Within r²SCAN, LaScZn₃ (space group Cmcm, orthorhombic) is found to have a magnetisation of 0.057 T and a spin polarisation at Fermi level of 19 %. BaFeGa₃ (space group Pm-3m, cubic) was studied in r²SCAN, where its states at the Fermi level per eV per atom of its element (Ba 5d) equals 0.57, its states at the Fermi level per eV per atom of its element (Fe 3d) equals 0.50, its states at the Fermi level per eV per atom of its element (Ga 4s) equals 0.007 and its states at the Fermi level per eV per atom of its element (Ga 4p) equals 0.18. In experiments on TaO2 (P42/mnm), the band gap is 0.3 eV (film, spectroscopic ellipsometry). Within HSE06, TaO2 (space group Pbca) is found to have a theoretical least direct gap of 0.48 eV, a theoretical band gap with spin-orbit coupling of 0.42 eV and a theoretical least direct gap with spin-orbit coupling of 0.42 eV. Within r2SCAN shifted to the HSE06 gap, EuSnF₇ (space group P2₁, monoclinic) is found to have a refractive index at long wavelengths of 1.42, an electronic permittivity of 2.01, a refractive index at 589 nm of 1.42, a birefringence at long wavelengths of 0.018, a birefringence at 589 nm of 0.020 and a Abbe number of 99. Within r2SCAN shifted to the HSE06 gap + SOC, Cs₄Na₂BiSb (space group P-6m2, hexagonal) is found to have a refractive index at long wavelengths of 2.78, an electronic permittivity of 7.75, a refractive index at 589 nm of 2.63, a birefringence at long wavelengths of 0.172, a birefringence at 589 nm of 0.001 and an onset of direct absorption at 1 per μm of 0.87 eV. LaInWO₆ (space group P-31c, trigonal) was studied in r²SCAN, where its distance to the next valence band equals 0.00 eV. K₃AgMn₂Br₈ (space group P-3m1, trigonal) was studied in r2SCAN+U+rVV10, where its field gradient Vzz (Ag) equals -1.42 ×10²¹ V/m², its field gradient's asymmetry (Ag) equals 0.00, its field gradient Vzz (Mn) equals -3.54 ×10²¹ V/m², its field gradient's asymmetry (Mn) equals 0.00, its quadrupole coupling size (Mn) equals 28.2 MHz and its highest NQR line (Mn) equals 8.47 MHz. PaPu₂Zn₆ (space group R-3m, rhombohedral) was studied in r²SCAN, where its electrons per atom (filled shells, Pa 6d) equals 3.9, its band centre from the Fermi level (filled shells, Pa 6d) equals -2.72 eV, its electrons per atom (filled shells, Pa 5f) equals 1.9, its band centre from the Fermi level (filled shells, Pa 5f) equals -1.00 eV, its electrons per atom (filled shells, Pu 6d) equals 3.5 and its band centre from the Fermi level (filled shells, Pu 6d) equals -2.73 eV.